Compound	Symmetry	Case	Theory	Remark	Average volume per atom [Å³/atom]	experimental value
IrNiCu4	P4/mmm	-	r²SCAN	-	11.8	-
LuMg5Pd3Zn3	Imm2	-	WC	-	16.9	-
RhGeO4	Cmmm	-1% uniaxial strain along [010]	MACE-MPA-0 (machine-learned potential)	-	10.3	-
ordered Mg0.125Cd0.25Zn0.625Te	P3m1	-	r²SCAN	-	30.8	-
ScYN2	P-3m1	-	PBEsol	-	12.7	-
ordered CaHf0.5Zr0.5GeO5	P-1	-	HSE06	doubtful: the cells may differ in a second way, such as a distortion that only some of them made, so their differences needn't come from the stated change	13.3	-
Be4CdTe5	I-4m2	-	PET-OMat-S (machine-learned potential)	-	25.1	-
Ti5Pt3	P-4m2	-	r²SCAN-L	-	15.8	-
Li4AuI2Cl	P2/m	-	PBEsol	-	21.5	-
Au2Pd2SnSb	I4mm	-	SevenNet-l3i5 (machine-learned potential)	-	20.1	-
Cd4SeTe3	I-42m	-	PBEsol	-	32.6	-
V4CrMn	P4/mmm	-	PET-OMat-S (machine-learned potential)	-	12.5	-
ordered Sn0.5Ge0.5S0.5Te0.5	R3m	+1.6% (0001) biaxial strain	r²SCAN	-	27.2	-
Ba2Nb2O7	C2/m	at a pressure of 16 GPa	r²SCAN	-	13.7	-
Lu2InSn3O6	C2/m	-3% biaxial strain in the (010) plane	r²SCAN	-	15.8	-
CsO3Cl	R3m	-	r²SCAN	-	19.4	volume 19.67 Å³/atom (298 K, diffraction)